{"compound": "IrS2", "space_group": "P42/mnm", "method": "r2SCAN", "electronic DOS in a window of about ±0.2 eV centered on the Fermi energy [states/eV per atom]": 0.850}
{"compound": "Br2CsIn", "space_group": "R-3m", "system": "(0001) in-plane biaxial strain of +0.75%", "method": "r2SCAN", "unit-cell parameter a [Å]": 4.992, "unit-cell parameter c [Å]": 23.64, "theoretical density [g/cc]": 3.979, "mean nearest-neighbour distance [Å]": 3.436, "distance from indium to the closest atom in its first coordination shell [Å]": 3.377, "maximum distance from In to its first-shell neighbors [Å]": 3.377}
{"compound": "GeLaPPd", "space_group": "P4/nmm", "method": "optPBE-vdW", "volume per atom [Å3/atom]": 21.9}
{"compound": "wurtzite GaN", "system": "+4.5% [1-100]/[11-20] shear strain", "method": "Stillinger-Weber (force field)", "remark": "without LO-TO splitting", "highest Γ-point phonon frequency [cm^-1]": 867, "experiment": "unstrained GaN (P63mc): highest zone-centre phonon = 692 cm⁻¹ (300 K, inelastic x-ray scattering)"}
{"compound": "chalcopyrite As2MgSi", "space_group": "I-42d", "system": "(100) in-plane biaxial strain of +1.6%", "method": "r2SCAN", "remark": "without LO-TO splitting", "highest Γ-point phonon frequency [cm^-1]": 386}
{"compound": "Mg4GeSe5", "space_group": "I4/m", "system": "+1% biaxial strain in the (001) plane", "method": "r2SCAN", "volume per atom [Å3/atom]": 21.3}
{"compound": "AlAs2Ga2InN2", "space_group": "Pm", "system": "P = 2 GPa", "method": "BEEF-vdW", "electronic DOS in a window of about ±0.2 eV centered on the Fermi energy [states/eV per atom]": 0.142}
{"compound": "SnTi3", "space_group": "P4/mmm", "method": "AM05", "ΔEf [eV/atom]": -0.32}
{"compound": "Br4Cs3Fr", "space_group": "Cmmm", "system": "(010) in-plane biaxial strain of -2.25%", "method": "DD-RSH-CAM", "theoretical Eg^dir [eV]": 7.456}
{"compound": "Cd3Se4Sn2Te", "space_group": "R3m", "method": "PET-OMAD-S (machine-learned potential)", "C44 [GPa]": 29.61, "Poisson's ratio νH in the Hill approximation": 0.323, "speed of sound (longitudinal, polycrystalline) [km s⁻¹]": 3.557, "polycrystalline shear wave velocity [km s⁻¹]": 1.818, "elastic Debye temperature θD [K]": 207.9}
{"compound": "Cd2GeSiAsP3", "space_group": "P1", "method": "r2SCAN", "ΔEf [eV/atom]": -0.22}
{"compound": "AlN4Sc2Y", "space_group": "R-3m", "system": "(10-10) in-plane biaxial strain of +1.6%", "method": "HSE06", "frequency of the lowest Γ-point optical mode (negative values denote imaginary frequencies) [cm^-1]": 120.2}